DFT results

* rock-salt scandium mononitride (Fm3̄m): DFT (PBE) volume 11.4 Å³/atom; vs experiment: volume 10.94 Å³/atom (diffraction)
* Sn3Sb4 (Fd-3m), at 3 GPa: SevenNet-l3i5 (machine-learned potential) volume 33.3 Å³/atom
* orthorhombic Ge₂NiPt (Pmc2₁), +1% uniaxial strain along [100]: PET-OMat-S (machine-learned potential) volume 15.3 Å³/atom
* monoclinic MoO₄Se (P2/m), at 5 GPa: DFT-LDA volume 11.0 Å³/atom
* trigonal AlNi₂ (P3̄m1), +4.5% uniaxial strain along [11-20]: SevenNet-0 (machine-learned potential) volume 11.7 Å³/atom
* NiRu (P4/mmm): CHGNet 0.3.0 (machine-learned potential) volume 12.3 Å³/atom
* cubic AlMoTaTi (F4̄3m): PET-OMat-S (machine-learned potential) volume 16.5 Å³/atom
* monoclinic C₃Si₃Sn₂ (Pm): PET-OMat-S (machine-learned potential) volume 17.4 Å³/atom
* tetragonal ordered GaP₀.₅Sb₀.₅ (P4̄m2), P-4m2 order with 50% unlike pairs: SevenNet-0 (machine-learned potential) volume 24.7 Å³/atom
* Ba2ZrTiO6 (Pmm2), +0.8% uniaxial strain along [100]: DFT (PBEsol) volume 13.9 Å³/atom
* tetragonal BiNaO₆Zr₂ (P4/mmm): SevenNet-0+D3(BJ) (machine-learned potential) volume 14.1 Å³/atom
* monoclinic GeN₄Si₂ (Pm), +1.6% uniaxial strain along [001]: DFT (PBEsol) volume 11.2 Å³/atom
* GeWO5 (Pmma), +0.5% uniaxial strain along [100]: MACE-MPA-0 (machine-learned potential) volume 11.4 Å³/atom
* tetragonal Al₂O₆PbTi (I4̄2m), at 15 GPa: MACE-MPA-0 (machine-learned potential) volume 9.7 Å³/atom
* orthorhombic SiC (silicon carbide) (Imm2), -4.5% biaxial strain in the (001) plane: GFN1-xTB (tight binding) volume 11.1 Å³/atom; vs experiment: unstrained SiC (24-layer polytype, R3m): volume 10.37 Å³/atom (diffraction)
* monoclinic Ge₄Si₇Sn₃ (Cm): PET-OMat-S (machine-learned potential) volume 24.3 Å³/atom
* KNaNiF4 (I4mm), -1% uniaxial strain along [110]: PET-OMat-S+D3(BJ) (machine-learned potential) volume 14.1 Å³/atom
* tetragonal ordered HgSe₀.₈Te₀.₂ (I4̄m2), +0.5% uniaxial strain along [100]: MACE-MPA-0 (machine-learned potential) volume 32.3 Å³/atom
* rhombohedral CrGaO₃ (R32): DFT (PBEsol) volume 9.6 Å³/atom
* TaGa3 (I4/mmm), -1% biaxial strain in the (001) plane: PET-OMAD-S (machine-learned potential) volume 15.2 Å³/atom; vs experiment: unstrained TaGa3 (I4/mmm): volume 16.05 Å³/atom (diffraction)
* trigonal Br₂Cu₃I (P3̄m1): DFT (PBE) volume 21.1 Å³/atom
* rhombohedral As₂CdSn₂ (R3̄m): DFT (PBEsol) volume 24.0 Å³/atom
* In4Te2SeS (Fmm2), -1% biaxial strain in the (010) plane: DFT-LDA volume 27.4 Å³/atom
* tetragonal Br₄CMg₄ (I4/mmm), at 1.5 GPa: DFT (PBE) volume 19.7 Å³/atom